DFT results

1. SiGeO4 (space group Cmmm): GGA-PBEsol enthalpy of formation -2.1 eV per atom
2. hcp Li, +2% uniaxial deformation along [11-20]: GGA-PBE unit-cell parameter c 5.053 Å, mass density 0.571 g/cc, average nearest-neighbor distance 3.013 Å, shortest bond length from Li to its first coordination sphere 3.013 Å, longest Li–X distance (X = first-shell neighbor) 3.102 Å, average lateral strain -0.882 %; vs observed: unstrained Li (P63/mmc): a = 3.111, c = 5.093 Å (78 K, diffraction); unstrained Li (hcp, P63/mmc): density = 0.544 g/cm³ (78 K, X-ray diffraction)
3. SiO2 (space group I41/amd): BKS (force field) (remark: doubtful) energy per atom referenced to the C2/c structure -75.79 meV atom⁻¹
4. SrTiO3 (space group P4mm): MACE-MPA-0 (machine-learned potential) mean atomic volume 12 Å³/atom; vs observed: SrTiO3 (Pm-3m): volume = 11.91 Å³/atom (diffraction)
5. NbHfSTe3 (space group P3m1), at the lattice parameters of NbReSTe3: DFT-LDA electronic density of states near the Fermi level (within about 0.2 eV) 0.884 states/eV per atom
6. CrTe2, isolated sheet: GGA-PBE (remark: not the ground state) average nearest-neighbor distance 2.699 Å, thickness excluding van der Waals radii 3.317 Å, cell parameter a 3.688 Å, average Cr-site bond length (6 nearest neighbors) 2.699 Å
7. TaNbS8 (space group P422): GGA-PBEsol electronic density of states near the Fermi level (within about 0.2 eV) 0.250 states/eV per atom
8. Sr2HfSnO6 (space group P4/mmm): r²SCAN conduction-band effective mass 0.33 m₀
9. RbSrBr2I (space group P4/mmm): PET-OMAD-S (machine-learned potential) stiffness matrix element C44 2.75 GPa
10. alpha-MnTe, -3% uniaxial deformation along [0001]: GGA-PBE mean atomic volume 23 Å³/atom; vs observed: unstrained MnTe (P63/mmc): volume = 26.62 Å³/atom (diffraction)
11. Ni2GeSi (space group Pmc2_1): GGA-PBE mean atomic volume 13 Å³/atom
12. Mg3PbO4 (space group I4mm): rev-vdW-DF2 enthalpy of formation -2.3 eV per atom
13. Mn2Sb2Te5 (space group P-3m1), in the ferromagnetic phase: r²SCAN largest atomic spin magnetic moment 4.387 μ_B
14. ZrTi3Si4 (space group Pm), +3% biaxial strain in the (100) plane: SCAN theoretical energy band gap 0.0 eV
15. BiAlO3 (space group R-3c): r²SCAN mean atomic volume 11 Å³/atom
16. Pb4Mn2O7 (space group Cmce): PBE+U magnetization M 0.6 μ_B/atom
17. TiO2 (space group P3_121): GW (G0W0@PBE) theoretical energy band gap 5.7 eV; vs observed: TiO2 (anatase, I41/amd): band gap = 3.3 eV
18. CdZnTe2 (space group P-4m2): r²SCAN mean atomic volume 32 Å³/atom
19. WPO5 (space group Pnma), -1% uniaxial deformation along [010]: GGA-PBEsol elastic strain energy 0.787 meV atom⁻¹, σ (uniaxial, tension positive) -1.538 GPa
20. Ta5Ge3 (space group I4/mcm), +3.6% biaxial (001) strain at constant perpendicular cell length: GGA-PBE electronic density of states near the Fermi level (within about 0.4 eV) 0.411 states/eV per atom
21. HfSnS4, sheet: GGA-PBEsol theoretical energy band gap 0.3 eV
22. SrMgSe2 (space group R-3m), (0001) plane strained biaxially by -1.5%: PBEsol+D3 mean atomic volume 24 Å³/atom
23. Cd2AsI, isolated sheet: PBE+D3(BJ) conduction band minimum below the vacuum level 3.9 eV
24. YAP (YAlO3): GGA-PBEsol energy per atom referenced to the R32 structure -250.5 meV atom⁻¹
25. In5GaP6 (space group P3m1): PET-OMat-S (machine-learned potential) enthalpy of formation -0.2 eV per atom
26. EuCo2Al9 (space group P6/mmm), +1.5% uniaxial deformation along [1-100]: GGA-PBE average lateral strain -0.388 %
27. B1 NaBr, (111) plane strained biaxially by +1.5%: GGA-PBE (remark: without LO-TO splitting) highest-frequency Γ mode without LO–TO splitting 123 cm⁻¹; vs observed: NaBr (Fm-3m): highest zone-centre phonon = 135 cm⁻¹ (film, far-infrared transmission)
28. Ir5Sn7 (space group I4mm), -1.5% uniaxial strain along [001]: GGA-PBE (remark: doubtful) electronic density of states near the Fermi level (within about 0.4 eV) 0.370 states/eV per atom
29. WNb2Mo3Co7 (space group R3m), (11-20) plane strained biaxially by +0.75%: r²SCAN (remark: doubtful) mean atomic volume 13 Å³/atom
30. Ni3Au (space group R-3m): DFT-LDA (remark: doubtful: it includes the strain energy of another functional's geometry) enthalpy of formation 0.2 eV per atom
31. TiNb2CN2 (space group P-3m1): MACE-MPA-0 (machine-learned potential) bulk modulus B_0 297 GPa
32. TiTa5Al2C4 (space group P3m1), -1.6% uniaxial deformation along [11-20]: GGA-PBE electronic density of states near the Fermi level (within about 0.4 eV) 0.275 states/eV per atom